Simulation summary

crystal, space group, system, theory, remark, result, lab value
Fe2Co5, "I4/mmm, no. 139", under biaxial strain of -0.5% in the (001) plane, DFT-LDA, doubtful, cell length a 2.379 Å; unit cell dimension c 23.97 Å; ρ 9.953 g/cm^3; average distance from each atom to its closest neighbor 2.376 Å; minimum distance from Fe to its nearest neighbors 2.375 Å; maximum first-shell bond length around iron 2.399 Å, -
TaVN2, "P-6m2, no. 187", -, GGA-PBE, -, cell length a 2.869 Å; unit cell dimension c 5.545 Å; ρ 10.92 g/cm^3; average distance from each atom to its closest neighbor 2.136 Å; minimum distance from Ta to its nearest neighbors 2.210 Å; maximum first-shell bond length around tantalum 2.210 Å, -
double perovskite Ba2ScNbO6, Fm-3m, -, GGA-PBE, -, cell length a 8.308 Å; ρ 5.889 g/cm^3; average distance from each atom to its closest neighbor 2.212 Å, a = 8.234 Å (X-ray powder diffraction)
Gd5Ir2Zn4, "Pbam, no. 55", -, PBE+U, -, cell length a 7.762 Å; b-axis lattice constant 17.30 Å; unit cell dimension c 3.721 Å, -
Ru2NiAl3, "Cmmm, no. 65", under biaxial strain of +1.5% in the (001) plane, GGA-PBEsol, -, cell length a 4.161 Å; b-axis lattice constant 12.52 Å; unit cell dimension c 2.987 Å; ρ 7.296 g/cm^3; average distance from each atom to its closest neighbor 2.535 Å; minimum distance from Ru to its nearest neighbors 2.508 Å, -
HfZrC2O8, "I-4m2, no. 119", at 1.5 GPa, GGA-PBEsol, -, cell length a 6.367 Å; unit cell dimension c 5.433 Å; ρ 6.359 g/cm^3; average distance from each atom to its closest neighbor 1.520 Å; minimum distance from O to its nearest neighbors 1.396 Å; maximum first-shell bond length around oxygen 1.396 Å, -
Ge2BiSb3Te8, "Pm, no. 6", -, rev-vdW-DF2, -, cell length a 7.457 Å; b-axis lattice constant 4.294 Å; unit cell dimension c 14.04 Å; ρ 6.534 g/cm^3; average distance from each atom to its closest neighbor 2.984 Å; interaxial angle β in the conventional cell 100.2 °, -
K3GaSe3, "P21/c, no. 14", under biaxial strain of -4.5% in the (010) plane, GGA-PBE, -, cell length a 7.824 Å; b-axis lattice constant 14.33 Å; unit cell dimension c 10.08 Å; ρ 3.150 g/cm^3; average distance from each atom to its closest neighbor 2.753 Å; minimum distance from K to its nearest neighbors 3.163 Å, -